Computed values

The (110) facet of rock-salt ScN (12.8 Å thick film) was studied in DFT-PBE, where its mean distance to the closest neighbouring atom equals 2.151 Å, its distance between the top and bottom atomic planes of the slab equals 10.96 Å and its shortest nearest-neighbor distance equals 2.105 Å. Within PBE+D3(BJ), a sheet of BiSb3Te6 (Cm) (1 layer) is found to have an electron affinity (EA) of 4.2 eV. Within HSEsol, the (001) facet of ordered Si0.5Ge0.5 (Pmma, #51) (5.5 Å layer with hydrogen surface passivation) is found to have an E_vac − E_VBM of 5.7 eV. Within DFT (LDA), ordered Ta0.5Nb0.5S2 (P63/mmc, #194) is found to have a D(E) averaged from about 0.4 eV below to about 0.4 eV above EF of 0.536 states/eV per atom. The (010) surface of TiGeO4 (Cmmm) (13.0 Å film) was studied in DFT-PBEsol, where its computed Eg equals 1.2 eV. Within DFT-HSE06, a 2D slab of ordered Hf0.5Ti0.5S2 (P2/m, #10) (2 monolayers) is found to have a computed Eg of 1.0 eV. Within DFT-PBE, a sheet of GeBi2Te4 (R3m) (2 layers) (remark: doubtful) is found to have a work function of 4.4 eV. Within DFT-PBE, a neutral V_C center (next to 1 Nb, 1 Ta and 4 Ti) in TiTaNbC3 (I4mm, #107) (30-atom host supercell, chemical potentials taken from the elemental phases) (remark: doubtful: it includes the strain energy of another functional's geometry) is found to have a defect formation enthalpy ΔHf of 0.5 eV. MnFeNi6 (P4/mmm, #123) was studied in DFT-PBE, where its D(E) averaged from about 0.4 eV below to about 0.4 eV above EF equals 0.830 states/eV per atom, its spin polarization near the Fermi level equals -29.06 % and its maximum atom-resolved spin moment equals 3.365 μB. Within MS2, Pd3Au (Fm-3m, #225) (remark: doubtful) is found to have a D(E) averaged from about 0.4 eV below to about 0.4 eV above EF of 0.969 states/eV per atom. A neutral V_Sn center (site 2 of 2) in Sn3N4 (P31c, #159) (28 atoms per supercell) was studied in DFT-r2SCAN, where its total spin moment ms of the cell equals 4 μB and its maximum atom-resolved spin moment equals 1.007 μB. Within RPBE, a neutral Mg interstitial in Mg (Fm-3m) (27-atom cell) is found to have a D(E) averaged from about 0.4 eV below to about 0.4 eV above EF of 0.431 states/eV per atom. Within DFT-PBEsol, the (100) facet of ordered Zr0.5Ti0.5O2 (Pmn21, #31) (5.8 Å thick film) is found to have an E_vac − E_VBM of 7.5 eV. A Zr_Ta center (site 1 of 2) in Ta3Mo2C5 (C2/m, #12) (1/9 substitution) was studied in DFT-PBEsol, where its D(E) averaged from about 0.4 eV below to about 0.4 eV above EF equals 0.355 states/eV per atom. Within PET-OMAD-S (machine-learned potential), Mg3NP (Pnma) is found to have a mean atomic volume of 14 Å3/atom. Within DFT-PBE, the (110) surface of chalcopyrite CuGaSe2 (I-42d) (9.8 Å film) is found to have an E_vac − E_VBM of 5.1 eV. CaSc2Te2Se2 (P2/m, #10) was studied in DFT-PBEsol, where its mean Sc–neighbor distance (6 nearest neighbors) equals 2.803 Å. A sheet of PtS2 (P-3m1) (4 layers) was studied in DFT (LDA), where its cleavage energy Ecl equals 0.3 J/m2. β-Ga2Se3 (Cc, #9) was studied in MACE-MPA-0 (machine-learned potential), where its mean atomic volume equals 26 Å3/atom. As measured, it has a volume of 24.56 Å³/atom (diffraction). Within r2SCAN+rVV10, the (001) facet of Pd3B (Pnma, #62) (9.7 Å thick film) (remark: doubtful: it includes the strain energy of another functional's geometry) is found to have a specific surface energy of 1.8 J/m2. Within rigid-ion Morse (force field), SnGeSi2O8 (P1, #1) is found to have a mean atomic volume of 22 Å3/atom. The (110) facet of YInN2 (P4/mmm, #123) (4.8 Å thick film) was studied in DFT-PBEsol, where its work function equals 3.6 eV. Within PBE+U, MnFeS2O8 (C2/m, #12) is found to have a computed Eg of 3.5 eV. Within DFT-r2SCAN, a Co_Pt center (4-fold site) in LiPt2S3 (R-3m, #166) (with 25% cobalt) (remark: doubtful) is found to have a computed largest energy gap near the Fermi level of 0.556 eV. A (001) film of NiSi (about 8 Å thick, with Al for the outermost Si) was studied in DFT (LDA), where its work function equals 4.2 eV. Hf2TiC3 (I4/mmm) was studied in BLYP, where its D(E) averaged from about 0.4 eV below to about 0.4 eV above EF equals 0.144 states/eV per atom. Within DFT-PBE, a Cl_Se center (site 3 of 3) in ordered ZnS0.5Se0.5 (P3m1, #156) (with 16.7% chlorine) is found to have an a-axis length of 3.943 Å, a c of 19.80 Å, a mean dopant–neighbour distance over the 4 closest atoms of 2.693 Å and a volume change per atom of 1.619 %. As substituting for Ge in Co2Ge (Pnma) (25% As) was studied in DFT-PBE, where its D(E) averaged from about 0.4 eV below to about 0.4 eV above EF equals 0.960 states/eV per atom, its spin polarization near the Fermi level equals -18.05 %, its total spin moment ms of the cell equals 3.361 μB and its maximum atom-resolved spin moment equals 0.591 μB. Al2AsP (P3m1) was studied in HSE06@PBE, where its computed Eg equals 2.3 eV. Within r2SCAN+D3(BJ), a neutral Mo vacancy in TaMoS3Se (P3m1) (24-atom cell, from the pure elements) is found to have a defect formation enthalpy ΔHf of 7.0 eV. Within SCAN, Bi substituting for Ge in GeSi4C (P3m1) (1 in 4) (remark: doubtful: it includes the strain energy of another functional's geometry) is found to have a substitutional energy of 2.7 eV. Ga5P2As3 (Imm2) was studied in DFT-r2SCAN, where its directionally averaged hole effective mass (harmonic mean) equals 0.194 m_0.